{"compound": "monoclinic Sc2MgCdIn2O8", "space_group": "No. 6", "method": "DFT-PBE", "electron effective mass [mₑ]": 0.35}
{"compound": "tetragonal LLTO (LiLaTi2O6)", "method": "DFT-PBEsol", "remark": "doubtful", "electron effective mass [mₑ]": 0.60}
{"compound": "trigonal Cd4BeZnSe2Te4", "space_group": "No. 156", "method": "DFT-PBEsol", "remark": "doubtful: the gap is so narrow that the bands may be inverted", "electron effective mass [mₑ]": 0.07}
{"compound": "LiInBr2I2", "space_group": "P2/m", "method": "PBE+D3(BJ)", "electron effective mass [mₑ]": 0.53}
{"compound": "tetragonal yttrium orthotantalate", "space_group": "No. 109", "system": "on the lattice of ScTaO4", "method": "DFT-PBE", "electron effective mass [mₑ]": 0.91}
{"compound": "monoclinic Ga6P4SbAs", "space_group": "No. 8", "method": "DFT-PBEsol", "electron effective mass [mₑ]": 0.09}
{"compound": "trigonal Mo2Se3Te", "space_group": "No. 156", "system": "-0.75% biaxial strain in the (0001) plane", "method": "DFT-r2SCAN", "electron effective mass [mₑ]": 0.50}
{"compound": "cubic perovskite potassium trifluoronickelate", "space_group": "No. 221", "system": "+2.4% uniaxial strain along [110]", "method": "PBE+U", "remark": "doubtful", "electron effective mass [mₑ]": 2.31}
{"compound": "rhombohedral MnTi2SnO6", "space_group": "No. 146", "system": "+1% biaxial strain in the (0001) plane", "method": "DFT-PBEsol", "remark": "doubtful: the k-points may have missed a band edge, or a crossing of bands", "electron effective mass [mₑ]": 2.75}
{"compound": "monoclinic Ge4SSe3", "space_group": "No. 6", "method": "DFT (LDA)", "remark": "doubtful", "electron effective mass [mₑ]": 0.25}
{"compound": "orthorhombic KLaHf2O6", "space_group": "No. 38", "system": "at 8 GPa", "method": "DFT-PBEsol", "electron effective mass [mₑ]": 0.54}
{"compound": "monoclinic KAu3S2", "space_group": "No. 12", "method": "DFT-PBE", "electron effective mass [mₑ]": 0.37}
{"compound": "monoclinic Ge3Cl8", "space_group": "No. 14", "system": "-0.8% uniaxial strain along [010]", "method": "DFT (LDA)", "remark": "doubtful", "electron effective mass [mₑ]": 1.59}
{"compound": "zinc-blende cadmium(II) selenide", "space_group": "No. 216", "method": "DFT-r2SCAN", "electron effective mass [mₑ]": 0.09, "measured": "CdSe (F-43m): electron mass 0.119 m_e (film, doped, 10.5 nm, 4.2 K, cyclotron resonance)"}
{"compound": "tetragonal lead zirconate titanate 50/50", "space_group": "No. 99", "method": "GLLB-SC", "remark": "doubtful", "electron effective mass [mₑ]": 0.37}
{"compound": "tetragonal calcium disulphide", "space_group": "No. 139", "method": "PBE+D4", "electron effective mass [mₑ]": 0.70}
{"compound": "1T-hafnium(IV) sulfide", "method": "DFT-PBE", "electron effective mass [mₑ]": 0.55}
{"compound": "hexagonal W3MoSe8", "space_group": "No. 187", "system": "-3% biaxial strain in the (0001) plane", "method": "PBE+D3(BJ)", "electron effective mass [mₑ]": 0.40}
{"compound": "CdGe2Br6", "space_group": "P-3m1", "method": "GLLB-SC", "electron effective mass [mₑ]": 0.42}
{"compound": "monoclinic W2Se3S", "space_group": "No. 8", "system": "-1.5% biaxial strain in the (100) plane", "method": "optB88-vdW", "remark": "doubtful", "electron effective mass [mₑ]": 0.52}
{"compound": "rhombohedral GaAlP2", "space_group": "No. 160", "method": "GLLB-SC", "electron effective mass [mₑ]": 0.33}
{"compound": "tetragonal CSi9", "space_group": "No. 82", "method": "GLLB-SC", "remark": "doubtful", "electron effective mass [mₑ]": 0.28}
{"compound": "cubic ScPb2BiO6", "space_group": "No. 225", "method": "AM05", "electron effective mass [mₑ]": 0.43}
{"compound": "hexagonal MoSSe", "space_group": "No. 186", "system": "+1.6% uniaxial strain along [1-100]", "method": "GFN1-xTB (tight binding)", "remark": "doubtful: it relaxed to a cell whose proportions differ from the given one's by over 8%", "electron effective mass [mₑ]": 0.87}